Calculated properties

* Cd2 Cu1 In1 Se4 (space group I-42m, No. 121): HSE12s theoretical minimum direct band gap 1.214 eV; vs lab value: Cd2 Cu1 In1 Se4 (alloy, F-43m): band gap 1.05 eV
* C4H4GaI3N2 (space group P-1, No. 2), -3.6% (010) biaxial strain: HISS+SOC theoretical minimum direct band gap 3.473 eV
* Al2 F8 Hf1 (space group C2/m, No. 12), +2% (010) biaxial strain: TM theoretical minimum direct band gap 2.876 eV
* In2 S2 Se1 (space group R-3m, No. 166), in the Sb2S2Se lattice: HSE06+D3 theoretical minimum direct band gap 1.558 eV, Voigt–Reuss–Hill shear modulus 11.28 GPa, VRH-averaged elastic modulus E 27.21 GPa, C11 97.42 GPa, C12 33.02 GPa, C13 -0.33 GPa
* C5H3I2N (space group Fmm2, No. 42): r2SCAN+D3(BJ) theoretical minimum direct band gap 3.644 eV
* Al2 Ge2 O7 (space group C2/m, No. 12), 9 GPa: evGW0@r2SCAN theoretical minimum direct band gap 7.419 eV
* Br3 Cu1 (space group R-3m, No. 166): GFN1-xTB (tight binding) theoretical minimum direct band gap 0.569 eV
* rhombohedral Bi2Se3, +3% strain along [1-100], no Poisson relaxation: revM11 theoretical minimum direct band gap 5.356 eV; vs lab value: unstrained Bi2Se3 (R-3m): band gap 0.3 eV (298 K)
* F6 Ge1 Mg1 (space group P-31c, No. 163): HSE06 theoretical minimum direct band gap 8.525 eV, median of the energy distribution of optical transitions 17.94 eV
* Cd3 Mg1 Se6 Zn2 (space group Cm, No. 8), -0.5% (001) biaxial strain: PBEsol+D3(BJ) theoretical minimum direct band gap 0.996 eV
* C2 F6 Hg2 O6 S2 (space group P-1, No. 2), 1.5 GPa: DD-r2SCANH theoretical minimum direct band gap 6.787 eV
* Ca2 Cd1 O3 (space group Immm, No. 71): PBEsol theoretical minimum direct band gap 2.637 eV
* Cu1 In2 Na1 Se4 (space group I-42m, No. 121), in the AgCuIn2Se4 lattice: HSE06 theoretical minimum direct band gap 1.159 eV
* Ge1 S2 (space group P4_2/nmc, No. 137): r2SCAN0 theoretical minimum direct band gap 3.571 eV
* wurtz-stannite Ag2CdSiS4: PBE0 theoretical minimum direct band gap 2.931 eV; vs lab value: band gap 2.56 eV (powder, diffuse reflectance)
* CH3Cl (space group P2_1/c, No. 14), 2 GPa: HSE06+D3(BJ) theoretical minimum direct band gap 7.002 eV, hole effective mass mh* harmonically averaged over directions 2.229 m_0
* TiNBr (space group R-3m): HSE06+D3(BJ) theoretical minimum direct band gap 2.289 eV
* Ag1 As1 Na2 S4 (space group I-4, No. 82): LDA theoretical minimum direct band gap 0.961 eV
* Mg2 Pb1 Se1 Te4 Zn2 (space group Cm, No. 8), in the HgMg2Zn2SeTe4 lattice: HSE06 theoretical minimum direct band gap 1.626 eV
* thortveitite (Sc2Si2O7) (space group C2/m), at 2.5 GPa: r2SCAN theoretical minimum direct band gap 5.198 eV
* Ba1 Ni1 O3 (space group P6_3mc, No. 186), ε_biax = +2.25% in the (0001) plane, all other strains zero: AM05 theoretical minimum direct band gap 1.232 eV
* Na3Mn2BiO6 (space group C2), +2.25% biaxial strain in the (001) plane: DD-r2SCANH theoretical minimum direct band gap 2.669 eV, highest spin magnetic moment among all atomic sites 3.783 Bohr magnetons
* Ag3 As1 Cd2 O6 (space group C2/m, No. 12): HSE12s theoretical minimum direct band gap 1.654 eV
* Al2 Ba1 Hf2 O8 (space group P-3, No. 147): HSEsol theoretical minimum direct band gap 5.883 eV, hole effective mass mh* harmonically averaged over directions 4.433 m_0